As measured, YAuSn (P63mc) has a volume of 22.87 Å³/atom (diffraction). Within PBEsol, hexagonal YAuSn [#186] is found to have a mean atomic volume of 22.8 A^3/atom.

Within PBEsol, WRu2Zn [P4/mmm] is found to have a lowest ω_opt(Γ) (< 0 if imaginary) of 112.7 cm^-1.

Zn2SnSiN4 [I-4] was studied in r2SCAN, where its lowest ω_opt(Γ) (< 0 if imaginary) equals 162.1 cm^-1, its orientation-averaged phonon thermal conductivity at 300 K equals 40.53 W/(m K), its κL (⊥ c, 300 K) equals 40.47 W/(m K), its lattice thermal conductivity parallel to c (300 K) equals 40.64 W/(m K) and its average κL at 300 K (isotopically pure) equals 44.45 W/(m K).

rhombohedral Ra2LaSbO6 [#148] was studied in PET-MAD-S 1.6 (machine-learned potential), where its mean atomic volume equals 16.8 A^3/atom.

Within HSE06+D3, orthorhombic H2HgNCl [#51] (-1% [010] uniaxial strain) is found to have a calculated band gap Eg of 3.89 eV.

Within PBEsol, tetragonal In3P2As [#115] (remark: doubtful: the gap is so narrow that the bands may be inverted) is found to have a mh* (harmonic average over directions) of 0.052 mₑ.

4H-SiC [P63mc] (+1.5% biaxial strain in the (10-10) plane) was studied in PBEsol, where its E_strain equals 7.527 meV/atom and its mean in-plane stress (negative in compression) equals 7.851 GPa.

Within HSE06, Ta3ZrW2 [P4/mmm] (remark: without LO-TO splitting) is found to have a highest Γ-point phonon frequency of 197 cm^-1.

tetragonal YPt4CuGa2 [#123] was studied in PET-OMAD-S (machine-learned potential), where its B0 equals 166 GPa.

Within r2SCAN, Be4CdZn3Se8 [P3m1] is found to have a mass density of 4.917 g/cm3, an average nearest-neighbor distance ⟨dNN⟩ of 2.313 Å, a lattice parameter along the a axis of 3.848 Å, a cell length c of 25.72 Å and a mean distance d_avg of the 4 nearest atoms from the Se site of 2.381 Å.

tetragonal TaPt2 [#139] was studied in PET-OMAD-S (machine-learned potential), where its lowest ω_opt(Γ) (< 0 if imaginary) equals 110.1 cm^-1.

rhombohedral BaPdCdGa [#160] (+2% [0001] uniaxial strain) was studied in optB86b-vdW, where its D(E) averaged from about 0.2 eV below to about 0.2 eV above EF equals 0.636 states/eV per atom and its ⟨vF⟩ equals 4.703 10⁵ m/s.

PdPtGe [F-43m] was studied in r2SCAN, where its formation energy from the elements equals -0.45 eV per atom.

Within HSE06, rhombohedral Y6BiO12 [#148] ((11-20) biaxial strain, ε∥ = -4.5%, ε⊥ = 0) is found to have a calculated band gap Eg of 0.00 eV.

orthorhombic WMoCuPt [#47] was studied in PBEsol, where its shear sound speed (polycrystalline) equals 2.519 km/s and its Debye temperature from elastic constants equals 346.8 K.

monoclinic PdSnS4 [#12] was studied in PBEsol0, where its calculated min. direct gap equals 2.350 eV.